Simulation summary

L12 Pd3Co by r²SCAN -> net magnetization 0.80 μB/atom [experiment: Pd3Co (phase not stated): saturation moment per atom 0.84 μB]
Ti2Ba3S6 [I4/mmm], under biaxial strain of -1% in the (001) plane by r²SCAN -> net magnetization 0.13 μB/atom
Ti4Co3Cu [Pmmm], +1.5% shear strain between [100] and [010] by r2SCAN+rVV10 (remark: doubtful) -> net magnetization 0.22 μB/atom
ZnFe3 [P4/mmm] by SCAN -> net magnetization 2.03 μB/atom
SnAl2Co2Si [Imma] by GAM -> net magnetization 0.15 μB/atom
Al5Ti [P6_322] by AM05 -> net magnetization 0.00 μB/atom
NiCoPdPt [Imma] by GGA-PBEsol -> net magnetization 0.85 μB/atom
CoMoN2 [P63mc] by WC -> net magnetization 0.59 μB/atom
Pt2Co5Mn [I4/mmm] by r²SCAN -> net magnetization 1.77 μB/atom
CrTiNa2S4 [P2/m], same cell size and shape as Na2TiCrSe4 by optB88-vdW -> net magnetization 0.50 μB/atom
Mn2HgCd3Te6 [P3m1] by PBEsol+SOC (remark: not the ground state) -> net magnetization 0.83 μB/atom
CoFe2Ge [P4/mmm], (100)-plane biaxial strain: +1%, cell clamped out of plane by GGA-PBEsol -> net magnetization 1.28 μB/atom [experiment: unstrained CoFe2Ge (F-43m): saturation moment per atom 1.25 μB (polycrystal, 5 K, SQUID magnetometry at 5 T)]
TiMnIrNi [Pmmm] by r2SCAN-L (remark: not the ground state) -> net magnetization 0.92 μB/atom
SnMnCa [P4/nmm] by r2SCAN+rVV10 -> net magnetization 0.00 μB/atom
ZnMnY2C [P4/mmm] by r²SCAN -> net magnetization 0.61 μB/atom
AgCo2Zr2 [Immm], under biaxial strain of +1.5% in the (001) plane by r²SCAN -> net magnetization 0.17 μB/atom
AlMn5 [P4/mmm] by r2SCAN+SOC (remark: doubtful: the run may have ended in a false, metastable or unconverged electronic or spin state) -> net magnetization 2.85 μB/atom
PbMn3 [Pm-3m] by r2SCAN+rVV10 (remark: not the ground state) -> net magnetization 2.97 μB/atom
FeInB2O6 [R-3] by LDA+U (remark: not the ground state) -> net magnetization 0.50 μB/atom
FeN2 [Pnnm] by SCAN+rVV10 (remark: doubtful: it relaxed to a cell whose proportions differ from the given one's by over 8%) -> net magnetization 0.60 μB/atom
NiMg3O4 [Pm-3m], uniaxial strain ε = +3% along [110] by HSE06 -> net magnetization 0.00 μB/atom
MoCs2F5 [P4/mmm], under biaxial strain of +0.75% in the (001) plane by r2SCAN+D3(BJ)-ATM (remark: not the ground state) -> net magnetization 0.38 μB/atom
GaCe3N [Pm-3m] by PBEsol+SOC -> net magnetization 0.33 μB/atom
InFeCl6 [P-1] by r²SCAN -> net magnetization 0.00 μB/atom